Calculations on Li₄PH (I4₁/a, #88) with HSE06@PBE yield a calculated energy gap of 1.9 eV.

Calculations on HfGeSi2O8 (R3m) with HSE06@PBE yield a calculated energy gap of 5.7 eV.

Calculations on NaRbO₈Cl₂ (R3m, #160) with PBE0@PBE yield a calculated energy gap of 7.1 eV.

Calculations on atokite (SnPd₃) with HSE06 yield a calculated energy gap of 0.0 eV.

Calculations on orthorhombic tridymite (silicon(IV) oxide) (C222₁, #20) (+2.4% uniaxial strain along [100]) with HSE06@PBE yield a calculated energy gap of 7.2 eV. When unstrained SiO2 (amorphous, fused silica) is measured, the band gap is 9.0 eV (298 K).

With PBE+D3(BJ), we obtain for Ga₂AlIn₃P₃As₃ (P31m, #157) (+1% biaxial strain in the (0001) plane) a calculated energy gap of 0.0 eV.

Calculations on rutile magnesium difluoride (+3% biaxial strain in the (001) plane, other dimensions held) with PBEsol yield a calculated energy gap of 6.4 eV. Experimentally, unstrained MgF2 (P42/mnm) has a band gap of 12.4 eV (reflectance).

Calculations on ZrHfTa2Si2 (Amm2) (at 6 GPa) with LDA yield a calculated energy gap of 0.0 eV.

With HSE06@PBE, we obtain for zincblende gallium mononitride (+1.5% biaxial strain in the (001) plane, other dimensions held) a calculated energy gap of 2.5 eV. Experiment gives unstrained GaN (cubic, F-43m) a band gap of 3.3 eV.

Calculations on Sn₂GeSi (P3m1, #156) (+1.5% biaxial strain in the (0001) plane, other dimensions held) with LDA yield a calculated energy gap of 0.0 eV.

Calculations on WCoP (Pnma, #62) (+3% biaxial strain in the (001) plane) with r2SCAN yield a calculated energy gap of 0.0 eV.

Calculations on HfNiGe2 (Pmmn) with PBE yield a calculated energy gap of 0.0 eV.

Calculations on a sheet of Hf3TiSSe7 (+2% biaxial strain in its plane) with PBEsol yield a calculated energy gap of 0.3 eV.

With PBE, we obtain for Zn₃SnO₄ (P3m1, #156) a calculated energy gap of 0.2 eV.

Calculations on iron difluoride (P4₂/mnm, #136) with HSE06 yield a calculated energy gap of 3.7 eV.

Calculations on InGaN2 (Cm) (+3% uniaxial strain along [001]) with PBEsol yield a calculated energy gap of 0.4 eV. Experiment gives In0.5Ga0.5N (alloy, wurtzite, P63mc) a band gap of 1.75 eV (film, 295 K, optical absorption).

With rVV10, we obtain for Hf3VN4 (Imm2) a calculated energy gap of 0.0 eV.

Calculations on CrMg₂O₄ (I4/mmm, #139) (on the lattice of Cd2CrO4) with revPBE+U yield a calculated energy gap of 0.0 eV.

With HSE06@PBE, we obtain for W₂SSe₃ (P3m1, #156) a calculated energy gap of 1.2 eV.

With PBE, we obtain for GaIn₃N₃Sb (Pmm2, #25) a calculated energy gap of 0.0 eV.

With PBE, we obtain for Ge₂SiN₄ (Imma, #74) (+5.4% shear strain between [001] and [100]) a calculated energy gap of 2.1 eV.

With revPBE+SOC, we obtain for NiAs-type platinum monobismuthide a calculated energy gap of 0.0 eV. When PtBi (P63/mmc) is measured, the band gap is 0 eV (B8_1, a metal, no gap).

Calculations on Cd2OS (P3m1) with HSE06 yield a calculated energy gap of 0.6 eV.

Calculations on Sn2GeTe3 (P-3m1) with PBEsol (remark: doubtful: the gap is so narrow that the bands may be crossed or inverted) yield a calculated energy gap of 0.1 eV.